Simulation summary

Ni13Zn3 [Amm2] / r2SCAN / largest atomic moment 0.78 μB / magnetisation 0.48 T / size of the spin polarisation at Fermi level 67 % / lead of parallel spins over the best other order 49 meV per magnetic atom
Zn3MnFe8O16 [P-4m2] / r2SCAN+U / largest atomic moment 4.01 μB / magnetisation 0.00 T / lead of parallel spins over the best other order -64 meV per magnetic atom
Gd2NiAs2 [P63/mmc] / PBEsol (remark: the magnetic order is undecided) / largest atomic moment 6.93 μB / magnetisation 1.60 T / size of the spin polarisation at Fermi level 31 % / lead of parallel spins over the best other order 0.0 meV per magnetic atom
Fe3NiH [Pm-3m] / r2SCAN / largest atomic moment 2.51 μB / magnetisation 2.11 T / size of the spin polarisation at Fermi level 75 % / lead of parallel spins over the best other order 147 meV per magnetic atom
Ni24Pt5 [I-43m] / r2SCAN / largest atomic moment 0.83 μB / magnetisation 0.68 T / size of the spin polarisation at Fermi level 75 % / lead of parallel spins over the best other order 40 meV per magnetic atom
Y3SiO [Pnma] / r2SCAN (remark: the magnetic order is undecided) / largest atomic moment 0.13 μB / magnetisation 0.11 T / size of the spin polarisation at Fermi level 24 %
C12H5N18 [P-1] / r2SCAN+rVV10 (remark: the magnetic order is undecided) / largest atomic moment 0.14 μB / magnetisation 0.04 T / size of the spin polarisation at Fermi level 98 %
MgCoZn [P-4m2] / r2SCAN (remark: the magnetic order is undecided) / largest atomic moment 1.80 μB / magnetisation 0.42 T / size of the spin polarisation at Fermi level 37 % / lead of parallel spins over the best other order -1 meV per magnetic atom
Ni3AlO6 [P-3m1] / r2SCAN+U (remark: the magnetic order is undecided) / largest atomic moment 1.67 μB / magnetisation 0.35 T / size of the spin polarisation at Fermi level 100 % / lead of parallel spins over the best other order 6 meV per magnetic atom
gamma-Ni2SiO4 / r2SCAN+U / largest atomic moment 1.70 μB / magnetisation 0.00 T / lead of parallel spins over the best other order -2 meV per magnetic atom; vs expt.: Ni2SiO4 (Pnma): ordered moment = 2.08 μB (for Ni, 2 K, neutron powder diffraction)
Cr4SiS8 [F-43m] / r2SCAN / largest atomic moment 2.58 μB / magnetisation 0.00 T / lead of parallel spins over the best other order -15 meV per magnetic atom
MnSc4Se7 [Cm] / r2SCAN / largest atomic moment 4.36 μB / magnetisation 0.00 T / lead of parallel spins over the best other order -7 meV per magnetic atom
Ta4FeGe [P4/mcc] / r2SCAN / largest atomic moment 1.46 μB / magnetisation 0.00 T / size of the spin polarisation at Fermi level 0.00 % / lead of parallel spins over the best other order -16 meV per magnetic atom
Er2FeGe4 [Amm2] / r2SCAN+rVV10 (remark: 4f moments left out) / largest atomic moment 1.95 μB / magnetisation 0.00 T / size of the spin polarisation at Fermi level 0.00 % / lead of parallel spins over the best other order -69 meV per magnetic atom
Zr3Cu2Tl2 [Cmmm] / r2SCAN (remark: the magnetic order is undecided) / largest atomic moment 0.23 μB / magnetisation 0.00 T / size of the spin polarisation at Fermi level 0.00 % / lead of parallel spins over the best other order -2 meV per magnetic atom
MgMn2Si2 [I4/mmm] / r2SCAN / largest atomic moment 2.45 μB / magnetisation 0.00 T / size of the spin polarisation at Fermi level 0.00 % / lead of parallel spins over the best other order -11 meV per magnetic atom
Fe4(P4O13)(PO4)(P2O7) [P-1] / r2SCAN+U (remark: the magnetic order is undecided) / largest atomic moment 4.03 μB / magnetisation 0.13 T / lead of parallel spins over the best other order -14 meV per magnetic atom
CeNi4Zn8 [I4/mmm] / r2SCAN / largest atomic moment 0.86 μB / magnetisation 0.00 T / size of the spin polarisation at Fermi level 0.00 % / lead of parallel spins over the best other order -36 meV per magnetic atom
CaLaCrTiO6 [Pc] / r2SCAN / largest atomic moment 2.33 μB / magnetisation 0.00 T / lead of parallel spins over the best other order -18 meV per magnetic atom
LiFeSiO4 [Pna21] / r2SCAN / largest atomic moment 3.71 μB / magnetisation 0.00 T / lead of parallel spins over the best other order -13 meV per magnetic atom
MnIr2 [Cm] / r2SCAN+rVV10 / largest atomic moment 3.66 μB / magnetisation 0.00 T / size of the spin polarisation at Fermi level 0.00 % / lead of parallel spins over the best other order -337 meV per magnetic atom
KBaGdMo3O12 [Cc] / r2SCAN+U (remark: the magnetic order is undecided) / largest atomic moment 6.89 μB / magnetisation 0.00 T / lead of parallel spins over the best other order 0.0 meV per magnetic atom
BaMn2Si2O7 [C2/c] / r2SCAN+U / largest atomic moment 4.15 μB / magnetisation 0.00 T / lead of parallel spins over the best other order -18 meV per magnetic atom
Cu2V2O7 [Fdd2] / r2SCAN / largest atomic moment 0.65 μB / magnetisation 0.00 T / lead of parallel spins over the best other order -10 meV per magnetic atom; vs expt.: ordered moment = 0.93 μB (for Cu, neutron diffraction)
Mn7Pd9 [I4/mmm] / r2SCAN / largest atomic moment 4.17 μB / magnetisation 0.22 T / size of the spin polarisation at Fermi level 28 % / lead of parallel spins over the best other order -149 meV per magnetic atom
Ba3Cu2O5 [Immm] / r2SCAN+U / largest atomic moment 0.51 μB / magnetisation 0.00 T / lead of parallel spins over the best other order -127 meV per magnetic atom
Fe6Zn2C [P4/mmm] / r2SCAN / largest atomic moment 2.85 μB / magnetisation 1.67 T / size of the spin polarisation at Fermi level 40 % / lead of parallel spins over the best other order 40 meV per magnetic atom
Li3Mn2Cl8 [C2/m] / r2SCAN+U+rVV10 / largest atomic moment 4.14 μB / magnetisation 0.40 T / size of the spin polarisation at Fermi level 100 % / lead of parallel spins over the best other order 11 meV per magnetic atom
MgMnGe2O6 [R3] / r2SCAN+U / largest atomic moment 4.14 μB / magnetisation 0.00 T / lead of parallel spins over the best other order -3 meV per magnetic atom
Fe4CoSiB2 [I4/mcm] / r2SCAN / largest atomic moment 2.27 μB / magnetisation 1.52 T / size of the spin polarisation at Fermi level 54 % / lead of parallel spins over the best other order 24 meV per magnetic atom; vs expt.: Fe4CoSiB2 (alloy, tetragonal Cr5B3 type, I4/mcm): saturation moment per atom = 0.905 μB (5 K, SQUID magnetometry)
PuIn5 [Cmmm] / r2SCAN / largest atomic moment 5.38 μB / magnetisation 0.00 T / size of the spin polarisation at Fermi level 0.00 % / lead of parallel spins over the best other order -46 meV per magnetic atom
Tl2PdF5 [P4/mmm] / r2SCAN / largest atomic moment 0.41 μB / magnetisation 0.00 T / lead of parallel spins over the best other order -56 meV per magnetic atom